Q: What does r2SCAN meta-GGA give for Ca2CuFeO3Se (space group P4/nmm)?
A: The bulk modulus B0 is 103 GPa.

Task: estimate the r²SCAN+rVV10 result for VAcO₄ (space group P2₁/c).
Answer: bulk modulus B0 103 GPa

Measurements on TlBiSe2 (R-3m) find a bulk modulus of 35.1 GPa (powder, equation of state under pressure).
Task: estimate the r2SCAN meta-GGA result for thallium bismuth selenide (TlBiSe₂) (space group R3̄m).
Answer: bulk modulus B0 40 GPa

Q: What does r²SCAN+rVV10 give for TaGe2 (space group P6222)?
A: The bulk modulus B0 is 168 GPa.

Task: estimate the r2SCAN meta-GGA result for FeC₃O₃S (space group P1̄).
Answer: bulk modulus B0 5 GPa

Q: What does r²SCAN+rVV10 give for AlZnON (space group Pca2₁)?
A: The bulk modulus B0 is 180 GPa.

Task: estimate the r²SCAN+rVV10 result for PbSb2O6-type CaSb2O6 (space group P-31m).
Answer: bulk modulus B0 115 GPa

Task: estimate the r²SCAN+U result for MnNiF₆ (space group R3̄).
Answer: bulk modulus B0 40 GPa

Task: estimate the r²SCAN+rVV10 result for In₃AuO₆ (space group P1̄).
Answer: bulk modulus B0 177 GPa

Q: What does r²SCAN+rVV10 give for HgCd2Te2Se (space group Cmc21)?
A: The bulk modulus B0 is 45 GPa.

Q: What does r2SCAN meta-GGA give for TiSc₂O₅ (space group Cmc2₁)?
A: The bulk modulus B0 is 173 GPa.

Task: estimate the r²SCAN+rVV10 result for BiGa₂Sb (space group I4̄2d).
Answer: bulk modulus B0 50 GPa

Q: What does r²SCAN+rVV10 give for RbSnP (space group P63mc)?
A: The bulk modulus B0 is 33 GPa.

Task: estimate the r2SCAN meta-GGA result for BiSc₂Te (space group R3̄m).
Answer: bulk modulus B0 64 GPa

Q: What does r²SCAN+rVV10 give for SnPtZr (space group F4̄3m)?
A: The bulk modulus B0 is 151 GPa.

Q: What does r²SCAN+rVV10 give for stannite SnBeCu₂S₄?
A: The bulk modulus B0 is 86 GPa.

Q: What does r²SCAN+rVV10 give for CdHgMg₂Se₄ (space group I4̄2m)?
A: The bulk modulus B0 is 52 GPa.

Task: estimate the r²SCAN+rVV10 result for ZrAsS (space group Immm).
Answer: bulk modulus B0 111 GPa

Q: What does r2SCAN meta-GGA give for hocartite (SnFeAg₂S₄)?
A: The bulk modulus B0 is 61 GPa.

Q: What does r²SCAN+U give for MoGdO₄F (space group P2₁/c)?
A: The bulk modulus B0 is 86 GPa.

Q: What does r²SCAN+rVV10 give for Li₂B₃O₄F₃ (space group P2₁2₁2₁)?
A: The bulk modulus B0 is 37 GPa.

Q: What does r2SCAN meta-GGA give for NiNbB₂ (space group Pnma)?
A: The bulk modulus B0 is 286 GPa.

Q: What does r²SCAN+rVV10 give for AlInN₂ (space group Pna2₁)?
A: The bulk modulus B0 is 177 GPa.

Q: What does r²SCAN+rVV10 give for Au₂SiTe₂Se (space group Imm2)?
A: The bulk modulus B0 is 61 GPa.

Task: estimate the r2SCAN meta-GGA result for Li2ZnSi (space group P63/mmc).
Answer: bulk modulus B0 49 GPa

Task: estimate the r2SCAN meta-GGA result for Tc₅Si₃ (space group I4/mcm).
Answer: bulk modulus B0 282 GPa

Q: What does r2SCAN meta-GGA give for Ir₃SrB₂ (space group P6/mmm)?
A: The bulk modulus B0 is 235 GPa.

Q: What does r2SCAN meta-GGA give for Zr₄HfC₄ (space group I4/m)?
A: The bulk modulus B0 is 191 GPa.

Q: What does r2SCAN meta-GGA give for NiZr₆Sb₂ (space group P6̄2m)?
A: The bulk modulus B0 is 121 GPa.

Task: estimate the r2SCAN meta-GGA result for IrLa₂O₆ (space group P2₁/c).
Answer: bulk modulus B0 81 GPa

Task: estimate the r2SCAN meta-GGA result for NbTlO₄ (space group P2/c).
Answer: bulk modulus B0 150 GPa

Task: estimate the r2SCAN meta-GGA result for Au₄Cr (space group I4/m).
Answer: bulk modulus B0 144 GPa